Simulation summary

Within DFT (LDA), rhombohedral VCl3 (space group R-3) is found to have a calculated band gap of 0.00 eV. Measurements on VCl3 (R-3) find a band gap of 2.08 eV (film, 1 layer, 4.3 K, scanning tunnelling spectroscopy).